ZrNi2Cu (P4/mmm), on the lattice of TiNi2Cu / GGA-PBEsol / resistivity times mean free path, ρλ (in the basal plane) 12.54 10⁻¹⁶ Ω m² / resistivity times mean free path, ρλ (along c) 24.32 10⁻¹⁶ Ω m²
monoclinic KTl2InBr4 (No. 10) / r²SCAN / lowest optical phonon at the zone centre (negative if imaginary) 17.38 cm⁻¹ / mean electronic relative permittivity 4.190 / long-wavelength refractive index (mean over directions) 2.047
cubic ScNi4Cd (No. 216) / r²SCAN / energy of formation -0.35 eV per atom
hexagonal Mg2RhAl3 (No. 194) / GGA-PBEsol / energy of formation -0.42 eV per atom
triclinic Pb2AuI7 (No. 2) / MACE-MPA-0+D3(BJ) (machine-learned potential) / bulk modulus 15 GPa
trigonal WVS3Se (No. 156) / HSE06+D3(BJ) / volume 17.1 Å³ per atom
tetragonal K2Li2SSe (No. 99) / GGA-PBEsol / shear modulus (Hill average) 17.71 GPa / Young's modulus (Hill average) 43.94 GPa / elastic constant C11 57.20 GPa / elastic constant C12 10.96 GPa / elastic constant C13 18.77 GPa
orthorhombic LaAu2Pt3 (No. 65) / r²SCAN / density of states within about 0.2 eV of the Fermi level 0.494 states/eV per atom / Drude plasma energy (mean over directions) 4.577 eV / resistivity times mean free path, ρλ (mean over directions) 14.30 10⁻¹⁶ Ω m²
orthorhombic KCuO (No. 63) / DFT-LDA / calculated band gap 1.22 eV
α-zinc pyrovanadate, -0.5% [001] uniaxial strain / r2SCAN+rVV10 / volume 12.8 Å³ per atom [measured: unstrained Zn2V2O7 (C2/m): volume = 12.71 Å³/atom (diffraction)]
Al6GaP3As4 (R3m) / PET-OMat-S (machine-learned potential) / volume 22.4 Å³ per atom
orthorhombic Rb2AuF (No. 63) / PET-MAD-S 1.6 (machine-learned potential) / energy of formation -1.53 eV per atom
ZrNi5 (Cmmm) / r²SCAN / longest distance from Zr to its first shell of neighbours 2.632 Å
cubic Ca2AgIn (No. 225) / rev-vdW-DF2 / energy of formation -0.41 eV per atom
cubic Sr2OsH6 (No. 225) / r²SCAN / mean electronic relative permittivity 3.982 / long-wavelength refractive index (mean over directions) 1.996 / birefringence (extraordinary less ordinary index) 0.000
monoclinic TiGeN2O (No. 9) / LAK / energy of formation -1.35 eV per atom
tetragonal WSi (No. 129), +1% [100] uniaxial strain / HSE / density of states within about 0.2 eV of the Fermi level 0.198 states/eV per atom / mean Fermi velocity 5.004 10⁵ m/s / energy relative to the unstrained cell 1.366 meV/atom / uniaxial stress, positive in tension 2.975 GPa
tetragonal ZrTiAs (No. 139) / HSE / density of states within about 0.2 eV of the Fermi level 0.376 states/eV per atom
In4Co (I4/mmm) / AM05 / density of states within about 0.2 eV of the Fermi level 0.636 states/eV per atom
tetragonal BaCaF2Br2 (No. 99) / GGA-PBEsol / bulk modulus 43 GPa
cubic ordered MgTe0.25Se0.75 (No. 221), (111) plane strained biaxially by -1% / HISS / calculated band gap 2.40 eV
orthorhombic MgCu2SiSe4 (No. 31), uniaxial ε_[010] = +2.4%, ε_⊥ = 0 / GGA-PBEsol / energy relative to the unstrained cell 3.660 meV/atom / uniaxial stress, positive in tension 2.236 GPa
orthorhombic NbSi3CGe3 (No. 25) / SCAN / calculated band gap 0.00 eV
trigonal NaCaLaBr6 (No. 143), -2.25% biaxial strain in (11-20), no Poisson relaxation / GGA-PBEsol / calculated smallest direct gap 3.296 eV